{"formula": "Ca6TiS8", "sg": "Fm-3m", "xc": "PET-OMat-S (machine-learned potential)", "volume [Å^3/atom]": 24.0}
{"formula": "Y2In2BN5", "sg": "R-3m", "xc": "PBEsol", "volume [Å^3/atom]": 11.8}
{"formula": "Zr3TiS8", "sg": "P1", "xc": "r²SCAN", "volume [Å^3/atom]": 20.0}
{"formula": "Hg3Zn3Se4Te2", "sg": "Cm", "case": "at 1.5 GPa", "xc": "r2SCAN+D3(BJ)", "volume [Å^3/atom]": 26.8}
{"formula": "La2AgSi", "sg": "Pmmm", "xc": "r²SCAN", "volume [Å^3/atom]": 26.5}
{"formula": "Ag2CdSiSSe3", "sg": "Cm", "xc": "BEEF-vdW", "volume [Å^3/atom]": 26.2}
{"formula": "CsBaHgSb", "sg": "F-43m", "xc": "r²SCAN", "volume [Å^3/atom]": 40.3}
{"formula": "BaAg2SnS4", "sg": "I222", "case": "-1.2% uniaxial strain along [010]", "xc": "HSE06", "volume [Å^3/atom]": 25.5, "experimental value": "unstrained BaAg2SnS4 (I222): volume = 24.78 Å³/atom (diffraction)"}
{"formula": "Mo2GeN", "sg": "P6_3/mmc", "xc": "HSE06", "volume [Å^3/atom]": 12.5}
{"formula": "IrRh2Al3", "sg": "P4/mmm", "xc": "MS-PBEl", "volume [Å^3/atom]": 13.3}
{"formula": "Cs4AuBr3", "sg": "Cmmm", "xc": "PBEsol", "volume [Å^3/atom]": 46.4}
{"formula": "CaPb2WO6", "sg": "C2/m", "xc": "PBEsol", "volume [Å^3/atom]": 14.0}